{"formula": "gallium aluminum arsenide Ga4Al3As7", "sg": "R3", "case": "neutral Al on the Ga site (site 2 of 2), 42 atoms/cell", "xc": "DFT-HSE06", "theoretical largest eigenvalue gap in the neighborhood of the Fermi level [eV]": 2.063, "theoretical energy gap between occupied and unoccupied states [eV]": 2.063}
{"formula": "LiSeAsS", "sg": "Cm", "case": "Si substituting for As, 25% Si", "xc": "DFT-HSE06", "theoretical largest eigenvalue gap in the neighborhood of the Fermi level [eV]": 0.281, "theoretical energy gap between occupied and unoccupied states [eV]": 0.000}
{"formula": "zinc-blende GaP", "sg": "F-43m", "case": "Na substituting for Ga, 12.5% Na", "xc": "HISS", "theoretical largest eigenvalue gap in the neighborhood of the Fermi level [eV]": 2.064, "theoretical energy gap between occupied and unoccupied states [eV]": 2.064, "expt.": "GaP (F-43m): band gap = 2.24 eV (p-type)"}
{"formula": "Ag2SiS3", "sg": "Cc", "case": "Cd on the Ag site (site 1 of 2), site fraction 1/12", "xc": "DFT-PBEsol", "remark": "doubtful: the moment doesn't fit the electron count, so bands are partly filled on this k-mesh", "theoretical largest eigenvalue gap in the neighborhood of the Fermi level [eV]": 0.821, "theoretical energy gap between occupied and unoccupied states [eV]": 0.000}
{"formula": "γ-GaSe", "sg": "R3m", "case": "Zn on the Se site (site 2 of 2), site fraction 1/14", "xc": "DFT (LDA)", "remark": "doubtful: the moment doesn't fit the electron count, so bands are partly filled on this k-mesh", "theoretical largest eigenvalue gap in the neighborhood of the Fermi level [eV]": 0.405, "theoretical energy gap between occupied and unoccupied states [eV]": 0.000, "expt.": "undoped GaSe (R3m): band gap = 2.0 eV"}
{"formula": "CsCuS4", "sg": "P212121", "xc": "DD-r2SCANH", "theoretical largest eigenvalue gap in the neighborhood of the Fermi level [eV]": 3.343, "theoretical energy gap between occupied and unoccupied states [eV]": 3.343}
{"formula": "ordered Cs0.6Li0.4Br", "sg": "Cm", "case": "S on the Br site (3-fold site), site fraction 1/15", "xc": "LC-ωPBE", "remark": "doubtful", "theoretical largest eigenvalue gap in the neighborhood of the Fermi level [eV]": 7.749}
{"formula": "CaCdC2O6", "sg": "R-3", "case": "Ag on the Ca site, site fraction 1/4", "xc": "DFT (LDA)", "theoretical largest eigenvalue gap in the neighborhood of the Fermi level [eV]": 2.863, "theoretical energy gap between occupied and unoccupied states [eV]": 0.000}
{"formula": "InAlPSb", "sg": "P1", "xc": "HSEsol", "theoretical largest eigenvalue gap in the neighborhood of the Fermi level [eV]": 0.584, "theoretical energy gap between occupied and unoccupied states [eV]": 0.584}
{"formula": "InGa7AsP7", "sg": "Pm", "case": "long dopant–dopant distance", "xc": "DFT-HSE06", "theoretical largest eigenvalue gap in the neighborhood of the Fermi level [eV]": 2.045, "theoretical energy gap between occupied and unoccupied states [eV]": 2.045}
{"formula": "cesium uranium oxide Cs2UO4", "sg": "Cmmm", "case": "neutral U vacancy, 28 atoms/cell", "xc": "PBE0", "remark": "doubtful", "theoretical largest eigenvalue gap in the neighborhood of the Fermi level [eV]": 2.126}
{"formula": "B-Ta2O5", "xc": "GW (G₀W₀@PBE)", "theoretical largest eigenvalue gap in the neighborhood of the Fermi level [eV]": 4.500, "theoretical energy gap between occupied and unoccupied states [eV]": 4.500, "expt.": "Ta2O5 (phase not stated): band gap = 4.0 eV (n-type)"}
{"formula": "ordered In0.75Al0.25As", "sg": "Amm2", "case": "neutral In on the Al site, 32 atoms/cell", "xc": "GW (G₀W₀@HSE06)", "theoretical largest eigenvalue gap in the neighborhood of the Fermi level [eV]": 0.861, "theoretical energy gap between occupied and unoccupied states [eV]": 0.861}
{"formula": "AgNCO", "sg": "P21/m", "case": "Br substituting for C, 1 in 8", "xc": "r2SCAN+rVV10", "theoretical largest eigenvalue gap in the neighborhood of the Fermi level [eV]": 1.959, "theoretical energy gap between occupied and unoccupied states [eV]": 0.488}
{"formula": "Sn2TeSe6", "case": "neutral Sn on the Se site (next to 1 Sn and 2 Te) in a sheet, 27 atoms/cell", "xc": "DFT-HSE06", "theoretical largest eigenvalue gap in the neighborhood of the Fermi level [eV]": 1.274, "theoretical energy gap between occupied and unoccupied states [eV]": 1.274}
{"formula": "lead tin oxide PbSnO3", "sg": "R-3c", "case": "In on the Sn site, site fraction 1/6", "xc": "DFT-HSE06", "theoretical largest eigenvalue gap in the neighborhood of the Fermi level [eV]": 2.429, "theoretical energy gap between occupied and unoccupied states [eV]": 0.000, "net spin magnetization integrated over the cell [μ_B]": 1, "largest local magnetic moment (spin contribution) [μ_B]": 0.116, "expt.": "undoped PbSnO3 (Fd-3m): band gap = 2.8 eV (powder, UV-vis diffuse reflectance)"}